Compound, Symmetry, Case, Functional, Remark, Result, lab value
sodium iron arsenide, -, "(100) film, thickness t ≈ 8 Å (ordered-cell indices), Ga substitution at the outermost As sites", revPBE, -, work function Φ 3.2 eV, -
monoclinic Mg2Hf2ZrTiO10, Cm, -, DFT-PBEsol, -, enthalpy of mixing ΔH_mix from the Amm2 end members MgHfTiO5 and MgHfZrO5 3.221 meV/atom, -
bcc elemental iron(001), -, slab thickness = 18.4 Å, LDA (VWN), -, density of states N(E) averaged over approximately E_F ± 0.2 eV 1.168 states/eV per atom; spin polarisation in the vicinity of the Fermi level 7.34 %; maximum spin magnetic moment on a single atom 2.872 μ_B, -
monoclinic GeSiO4(010), Cc, slab thickness = 13.3 Å, MACE-MPA-0 (machine-learned potential), -, surface formation energy 1.5 J m⁻², -
monoclinic tungsten molybdenum silicide (WMoSi4), C2/m, "(100) face, slab thickness = 3.9 Å", DFT (LDA), -, density of states N(E) averaged over approximately E_F ± 0.2 eV 1.172 states/eV per atom, -
monoclinic YSbO4, P2/c, -, MACE-MPA-0+D3(BJ) (machine-learned potential), -, θ_D^el 479.2 K, -
hexagonal Mg-Al-Sn compound Mg6AlSn, P-6m2, -, revPBE+D3(BJ), -, density of states N(E) averaged over approximately E_F ± 0.4 eV 0.390 states/eV per atom, -
yttrium zirconium chloride (YZrCl2), -, "neutral Zr-site vacancy in a sheet, 36 atoms per supercell", DFT-PBE, -, density of states N(E) averaged over approximately E_F ± 0.4 eV 0.749 states/eV per atom, -
C54 titanium disilicide, -, -, PET-OMat-S (machine-learned potential), -, atomic volume 14 Å³ per atom, volume = 14.14 Å³/atom (diffraction)
hexagonal aluminium monoxycarbide, P-6m2, "neutral Al-site vacancy (next to 3 C and 2 O), 32 atoms per supercell", r2SCAN+rVV10, -, M_tot per cell 1 μ_B; maximum spin magnetic moment on a single atom 0.152 μ_B, -
cubic W3SiC4, P-43m, -, PET-OMat-S (machine-learned potential), -, polycrystalline shear modulus in the Voigt-Reuss-Hill approximation 44.89 GPa; aggregate Young's modulus Y (VRH) 126.6 GPa; maximum phonon frequency at Γ (simulation cell) 726.2 1/cm; enthalpy of mixing ΔH_mix from the F-43m end members SiC and WC 169.9 meV/atom; Poisson's ratio ν_H in the Hill approximation 0.410; longitudinal sound speed in the polycrystalline material 5.305 km/s, -
rhombohedral Hg2Zn3S4Se, R3m, -, Stillinger-Weber (force field), -, min. optical phonon freq. at Γ (imag. as negative) 35.51 1/cm, -
monoclinic hafnium zirconium selenide (Hf2ZrSe6), C2/m, "sheet, 3 layers thick", DFT-PBEsol, -, valence band maximum below the vacuum level 5.4 eV, -
aluminium arsenide, -, "(110) film, about 14 Å thick, with nitrogen in place of the outermost arsenic", revTPSS, -, EA 4.6 eV, -
monoclinic bismuth disulfide(001), C2/m, slab thickness = 4.4 Å, DFT-PBEsol, -, valence band maximum below the vacuum level 5.5 eV, -
monoclinic yttrium scandium indium nitride (YScIn2N4), Cm, -, SCAN, doubtful: it includes the strain energy of another functional's geometry, ΔE_f -1.0 eV per atom, -